{"formula": "Cu2AlTeSe2(100) slab", "sg": "No. 36", "case": "11.8 Å film", "xc": "vdW-DF2", "remark": "doubtful: it includes the strain energy of another functional's geometry", "surface energy γ [J/m2]": 0.36}
{"formula": "L21 ScPd2Al(110) slab", "case": "6.7 Å film", "xc": "hybrid DFT (HSE06)", "remark": "doubtful: it includes the strain energy of another functional's geometry", "surface energy γ [J/m2]": 1.35}
{"formula": "ordered In0.5Al0.5As0.5Sb0.5(110) slab", "sg": "No. 31", "case": "7.5 Å film", "xc": "DFT (r2SCAN)", "theoretical lowest direct bandgap [eV]": 1.508}
{"formula": "TaMoN2(11-20) slab", "sg": "No. 164", "case": "8.6 Å film", "xc": "hybrid DFT (HSE06)", "work function Φ [eV]": 3.56}
{"formula": "Cu2Ti3CrS8", "sg": "No. 166", "case": "Sb-on-S substitution (Sb_S) (next to 1 Cu and 3 Ti), 1 in 16", "xc": "DFT (PBEsol)", "remark": "not the ground state; doubtful", "spin polarisation of the electronic states near the Fermi level [%]": 0.98, "total spin magnetic moment of the cell [μ_B]": 5.671}
{"formula": "ordered Cd0.6Hg0.4S0.2Te0.8(010) slab", "sg": "No. 1", "case": "6.7 Å film", "xc": "DFT (r2SCAN)", "E_vac − E_VBM [eV]": 5.43}
{"formula": "MgGeO3 ilmenite", "observed": "MgGeO3 (Pbca): optical gap = 5.68 eV (polycrystal, 295 K, diffuse reflectance)", "xc": "BLYP+D3(BJ)-ATM", "theoretical width of the largest electronic gap close to EF [eV]": 3.855, "theoretical highest occupied to lowest unoccupied eigenvalue gap [eV]": 3.855}
{"formula": "Ba3MnSn2O9", "sg": "No. 164", "case": "Pb-on-Sn substitution (Pb_Sn), 1 in 4", "xc": "DD-r2SCANH", "theoretical width of the largest electronic gap close to EF [eV]": 2.097, "theoretical highest occupied to lowest unoccupied eigenvalue gap [eV]": 2.097, "total spin magnetic moment of the cell [μ_B]": 6, "largest atomic spin magnetic moment [μ_B]": 2.774}
{"formula": "YPtPdIn", "sg": "No. 216", "xc": "hybrid DFT (HSE06)", "theoretical band gap Eg [eV]": 0.00}
{"formula": "SnGeSi4", "sg": "No. 119", "case": "neutral Si-site vacancy (V_Si) (next to 2 Ge and 2 Si), 30-atom cell", "xc": "DFT (PBEsol)", "theoretical highest occupied to lowest unoccupied eigenvalue gap [eV]": 0.000}
{"formula": "Ti2TaSi2", "sg": "P4/mbm", "case": "(100) surface, 10.0 Å film", "xc": "DFT (r2SCAN)", "density of states N(E) averaged over approximately EF ± 0.2 eV [states/eV per atom]": 0.779}
{"formula": "Ti2NbSn(110) slab", "sg": "No. 40", "case": "8.5 Å film", "xc": "DFT (PBEsol)", "work function Φ [eV]": 3.92}
{"formula": "Sc2AuAl3", "sg": "No. 194", "xc": "hybrid DFT (HSE06)", "remark": "doubtful: it includes the strain energy of another functional's geometry", "formation energy per atom [eV/atom]": -0.65}
{"formula": "NiYb", "case": "(010) film, about 10 Å thick, with Cu for the outermost Ni", "xc": "HISS", "remark": "doubtful: this k-mesh is coarse for a metal", "work function Φ [eV]": 3.06}
{"formula": "orthorhombic MgGeN2", "sg": "Pna21", "case": "P substituting for N (site 2 of 2), 1 in 16", "observed": "MgGeN2 (Pna21): band gap = 4.28 eV (film, optical transmittance)", "xc": "DD-r2SCANH", "theoretical width of the largest electronic gap close to EF [eV]": 4.187, "theoretical highest occupied to lowest unoccupied eigenvalue gap [eV]": 4.187}
{"formula": "GaAl2As3(11-20) slab", "sg": "No. 156", "case": "8.0 Å film", "xc": "PBEsol+D3", "remark": "doubtful: it includes the strain energy of another functional's geometry", "surface energy γ [J/m2]": 0.96}